Calculated properties

Calculations on Ni3Pd2Co (Amm2) (-3.6% (001) biaxial strain) with LDA yield a magnetic moment of 0.71 μB per atom.

Calculations on CaTiCo10 (P6/mmm) with PBE (remark: doubtful) yield a magnetic moment of 1.16 μB per atom.

Calculations on L12 PtNi3 with TPSS yield a magnetic moment of 0.63 μB per atom. In the lab, PtNi3 (Pm-3m) shows a saturation moment per atom of 0.38 μB (Cu3Au type (L1_2), ordered, annealed, ordered; extrapolated to 0 K).

With WC, we obtain for Gd2O2S (I4/mmm) a magnetic moment of 2.80 μB per atom.

With PBE, we obtain for Heusler FeCo2In (Fm-3m) (-1% uniaxial strain along [111]) a magnetic moment of 1.28 μB per atom.

With PBE, we obtain for CrNbN2 (P-6m2) (spins alternating (10-10) planes) a magnetic moment of 0.00 μB per atom.

Calculations on a 2D slab of CoC2N2S2 (biaxial in-plane strain ε = +3%) with LDA yield a magnetic moment of 0.14 μB per atom.

Calculations on Mn4SeTe3 (P4mm) (+1% biaxial strain in the (001) plane, other dimensions held) with rev-vdW-DF2 yield a magnetic moment of 0.00 μB per atom.

With LDA, we obtain for V2PBr (Amm2) a magnetic moment of 0.00 μB per atom.

With PBEsol, we obtain for Ni2Pd (P63/mmc) a magnetic moment of 0.59 μB per atom.

Calculations on NiCoSi (F-43m) with WC yield a magnetic moment of 0.53 μB per atom.

Calculations on MnGeO3 (R3c) (at p = 7.5 GPa) with PBEsol+U (remark: not the ground state) yield a magnetic moment of 1.00 μB per atom.

With WC, we obtain for γ-HFeO2 (Cmcm) (remark: not the ground state) a magnetic moment of 1.05 μB per atom.

Calculations on ZrVS4 (P-6m2) with LDA yield a magnetic moment of 0.08 μB per atom.

With r²SCAN, we obtain for NiPdCoFe (Pmmm) a magnetic moment of 1.46 μB per atom. In experiments on Fe0.25Co0.25Ni0.25Pd0.25 (alloy, Fm-3m), the saturation moment per atom is 1.478 μB (magnetization isotherm at 50 K).

Calculations on Pd3Co3Fe2 (Fmmm) with PBEsol yield a magnetic moment of 1.48 μB per atom.